Computed values

Q: What does GGA-PBEsol give for a silicon substitutional on indium (site 3 of 3) in PtHgIn (#156) (substitution level 1/12)?
A: The ΔE_sub is 0.2 eV.

Q: What does MACE-MPA-0 (machine-learned potential) give for Nb substituting for Hf (site 2 of 2) in Hf3ZrC4 (R-3m) (1 in 12)?
A: The ΔE_sub is 0.9 eV.

Task: estimate the DFT-LDA result for a (110)-oriented ordered Sn0.5Ge0.5Sb surface (#122) (d_slab = 11.5 Å) (remark: doubtful: it includes the strain energy of another functional's geometry).
Answer: surface energy 0.4 J/m^2

Task: estimate the GGA-PBEsol result for WAlN2 (#156).
Answer: a 2.972 Å, cell parameter along the c axis 5.771 Å, mass density 8.986 g/cc, mean nearest-neighbour (NN) spacing 1.895 Å and shortest interatomic distance 1.841 Å

Q: What does DFT-LDA give for a (0001)-oriented alpha-quartz germanium(IV) oxide surface (d_slab = 11.3 Å)?
A: The calculated bandgap energy is 3.0 eV.
As measured, bulk GeO2 (hexagonal, quartz type, P3121) has a band gap of 6.6 eV.

Task: estimate the DFT-LDA result for a neutral vacancy on the selenium sublattice in WVS2Se2 (#187) (simulation box of 24 atoms) (remark: doubtful: the average over energy may be far from the value at the Fermi level itself, and can even change the other way).
Answer: DOS within ~0.4 eV of EF 0.493 states/eV per atom

Task: estimate the PBE+D3(BJ) result for a neutral Nb vacancy (next to 6 S) in NbSSe (P-6m2) (24-atom cell, from the pure elements).
Answer: formation enthalpy 5.8 eV

Task: estimate the GGA-PBEsol result for InF3 (indium trifluoride) (#167).
Answer: cell volume per atom 15 Å3/atom
When it is measured, the volume is 15.19 Å³/atom (diffraction).

Task: estimate the MACE-MPA-0 (machine-learned potential) result for Ta2NbN3 (#44).
Answer: lowest zone-center optical phonon frequency (negative if imaginary) 15.19 cm⁻¹

Task: estimate the GGA-PBE result for a (010)-oriented monoclinic digallium trisulfide surface (#9) (d_slab = 13.1 Å).
Answer: ionization potential (IP) 6.2 eV

Q: What does GGA-PBEsol give for YNbV5Sn6 (#35)?
A: The DOS within ~0.4 eV of EF is 0.649 states/eV per atom.

Q: What does PET-OMat-S (machine-learned potential) give for ordered Sn0.5Ge0.5N (#46)?
A: The cell volume per atom is 14 Å3/atom.

Task: estimate the GGA-PBEsol result for a neutral vacancy on the barium sublattice (site 2 of 2) in Ba3ZrTi2O9 (#35) (simulation box of 30 atoms) (remark: doubtful: the moment doesn't fit the electron count, so bands are partly filled on this k-mesh).
Answer: net magnetic moment of the simulation cell (spin only) 0.561 Bohr magnetons and highest spin magnetic moment among all atomic sites 0.089 Bohr magnetons

Task: estimate the optB88-vdW result for an indium substitutional on tin (site 2 of 2) in SnSi2Ge3 (#1) (substitution level 1/4) (remark: doubtful: it includes the strain energy of another functional's geometry).
Answer: ΔE_sub 0.3 eV

Q: What does PBEsol+D3 give for BiSb (bismuth antimonide) (#160)?
A: The calculated bandgap energy is 0.0 eV.

Task: estimate the HSE result for a (110)-oriented ordered Ge0.5Si0.5O2 surface (#109) (d_slab = 6.5 Å).
Answer: calculated bandgap energy 4.8 eV